Computed values

compound & space group & case & functional & remark & result & observed \\
\hline
BaAl$_2$ZrO$_6$ & P4/mmm, #123 & at 5 GPa & HSE06@PBE & - & calculated band gap E$_g$ 3.60 eV & - \\
MnAuPd & I4mm, #107 & - & GGA-PBEsol & not the ground state & DOS within ~0.2 eV of E$_F$ 0.520 states/eV per atom; avg. Fermi velocity v$_F$ 4.926 10⁵ m/s; spin polarization near E$_F$ -37.81 %; elastic constant C$_{11}$ 149.8 GPa; elastic constant C$_{12}$ 168.5 GPa; elastic constant C$_{13}$ 144.9 GPa & - \\
CsK5P2 & P3m1 & - & PET-OMat-S (machine-learned potential) & - & elastic constant C$_{44}$ 5.39 GPa; Poisson's ratio from the Hill-averaged bulk and shear moduli 0.327; isotropic aggregate V$_P$ 3.050 km s⁻¹; transverse acoustic velocity v$_T$ in polycrystalline form 1.546 km s⁻¹; θ$_D$ from elastic constants 153.2 K & - \\
YIr$_2$In & P6$_3$/mmc, #194 & - & HSE06 & doubtful: it includes the strain energy of another functional's geometry & E$_f$ -0.53 eV per atom & - \\
Ge4S2SeTe & P4/mmm & - & WC & doubtful: it includes the strain energy of another functional's geometry & E$_f$ -0.21 eV per atom & - \\
CdInGaGeN$_4$ & I$\bar{4}$, #82 & -1% [100] uniaxial strain & MS0 & - & effective mass of electrons 0.09 mₑ & - \\
ordered NaPt$_2$Se$_{0.5}$S$_{2.5}$ & Cm, #8 & - & evGW0@r2SCAN & - & calculated direct gap E$_g$,dir 1.992 eV & - \\
VMo8 & I4/mmm & - & PET-OMAD-S (machine-learned potential) & - & arithmetic mean of the Voigt and Reuss shear moduli 90.17 GPa; modulus of elasticity (Hill average) 241.6 GPa; elastic constant C$_{11}$ 417.4 GPa; elastic constant C$_{12}$ 167.1 GPa; elastic constant C$_{13}$ 166.7 GPa; elastic constant C$_{33}$ 421.1 GPa & - \\
Ba2MnZnO2SeS & P3m1 & spins ferromagnetic & r²SCAN & - & lattice parameter along the a axis 4.159 Å; lattice constant c 24.26 Å; density 4.916 g cm⁻³; mean NN distance 2.225 Å & - \\
PtNi$_3$S$_6$ & R3, #146 & - & r2SCAN+rVV10 & - & volume per atom 15.3 Å³ per atom & - \\
NbCo$_5$PtAl & Amm2, #38 & - & PBEsol+DMFT & - & long-time d-shell moment in the paramagnet (maximum over sites) 0.409 Bohr magnetons; max. instantaneous d moment 1.727 Bohr magnetons; quasiparticle mass enhancement 1.627 & - \\
LaVGeN & P4/nmm, #129 & - & PET-OMat-S (machine-learned potential) & - & E$_f$ -0.80 eV per atom & - \\
gamma-TiAl & P4/mmm, #123 & - & HSE06 & - & DOS within ~0.2 eV of E$_F$ 0.552 states/eV per atom; avg. Fermi velocity v$_F$ 5.437 10⁵ m/s & - \\
CuMnO2 & P-1 & -0.5% uniaxial strain along [100] & r²SCAN & - & volume per atom 11.4 Å³ per atom & unstrained CuMnO2 (C2/m): volume = 11.38 Å³/atom (diffraction) \\
InGeTe2 & Fd-3m & - & BEEF-vdW & doubtful: it includes the strain energy of another functional's geometry & total energy with respect to the R$\bar{3}$m-ordered phase 2.082 meV atom⁻¹ & - \\
Hf$_2$ZrSiO$_8$ & Cmm2, #35 & - & r²SCAN & - & volume per atom 11.3 Å³ per atom & - \\